When intermetallic RhCo6Pt (P-6m2, hexagonal) is calculated with DFT-r2SCAN, the average volume per atom is 11.8 A^3/atom.
When tolbachite (Cl2Cu) is calculated with DFT (LDA), the largest single-site spin moment (m_max) is 0.454 μB. Measurements on it find an ordered moment of 0.5 μB (monoclinic layered, for Cu, 2 K, neutron powder diffraction).
When Al2Ga4N5P (Cm, monoclinic) is calculated with DFT-r2SCAN, the length of lattice vector a is 12.14 Å, the lattice parameter b is 3.273 Å, the c lattice constant is 7.769 Å, the density is 4.834 g/cm3, the average nearest-neighbor distance ⟨d_NN⟩ is 1.961 Å and the angle between the a and c axes of the conventional cell is 105.1 deg.
We ran DFT-HSE06 on 6H-ZnS (P63mc) (+3% uniaxial strain along [11-20]) and found that its average electron effective mass is 0.20 m0. Measurements on unstrained ZnS (phase not stated) find an electron mass of 0.28 m_e (at Γ).
When Mg2O6SiZr (R3, rhombohedral) is calculated with RPA@r2SCAN, the E_form is -3.13 eV atom⁻¹.
We ran WC on intermetallic Fe7Al2 (P-3m1, trigonal) (remark: doubtful: it includes the strain energy of another functional's geometry) and found that its E_form is -0.18 eV atom⁻¹.
We ran MACE-MPA-0 (machine-learned potential) on Ca2VO4 (calcium vanadium oxide) (I4/mmm, tetragonal) and found that its average volume per atom is 12.4 A^3/atom.
We ran r2SCAN0 on BaSc2HfO6 (barium scandium hafnium oxide) (P4/mmm, tetragonal) (cell parameters taken from BaAl2HfO6) and found that its computed minimum direct band gap is 3.861 eV.
When inverse Heusler CoGeMn2 (biaxially strained by -1.5% in the (001) plane) is calculated with PBEsol+DMFT, the maximum long-time d-shell magnetic moment in the paramagnetic phase is 2.736 μB and the largest instantaneous d-shell magnetic moment is 3.071 μB.
When AlAsGa5N5 (P3m1, trigonal) is calculated with DFT-HSE06, the computed E_g is 0.00 eV.
When Pt2SSe5Ti (P3m1, trigonal) (biaxially strained by +1% in the (0001) plane) is calculated with GFN1-xTB (tight binding) (remark: doubtful: it relaxed to a cell whose proportions differ from the given one's by over 8%), the average volume per atom is 18.5 A^3/atom.
We ran DFT-PBEsol on intermetallic Ni2Cu2Sn3 (Amm2, orthorhombic) (remark: without LO-TO splitting) and found that its highest phonon wavenumber at q = 0 (without LO–TO splitting) is 229 cm⁻¹.
When Mo3GaC2 (molybdenum gallium carbide) (P63/mmc, hexagonal) is calculated with DFT-r2SCAN, the DOS within ~0.4 eV of E_F is 0.651 states/eV per atom, the arithmetic mean of the Voigt and Reuss shear moduli is 110.0 GPa, the Hill-averaged Young's modulus is 285.2 GPa, the C11 is 376.8 GPa, the C12 is 167.0 GPa and the C13 is 163.3 GPa.
We ran DFT-PBEsol on intermetallic Sc4Li3Zn (P4/mmm, tetragonal) and found that its frequency of the lowest Γ-point optical mode (negative values denote imaginary frequencies) is 76.02 cm⁻¹.
We ran DFT-HSE06 on N2O6SbSr4Ta (Amm2, orthorhombic) and found that its length of lattice vector a is 5.702 Å, its lattice parameter b is 12.52 Å, its c lattice constant is 5.758 Å, its density is 6.281 g/cm3 and its average nearest-neighbor distance ⟨d_NN⟩ is 2.118 Å.
When ZrTiPd2Si2 (zirconium titanium palladium silicide) (P-4m2, tetragonal) is calculated with N12, the compression modulus is 157 GPa.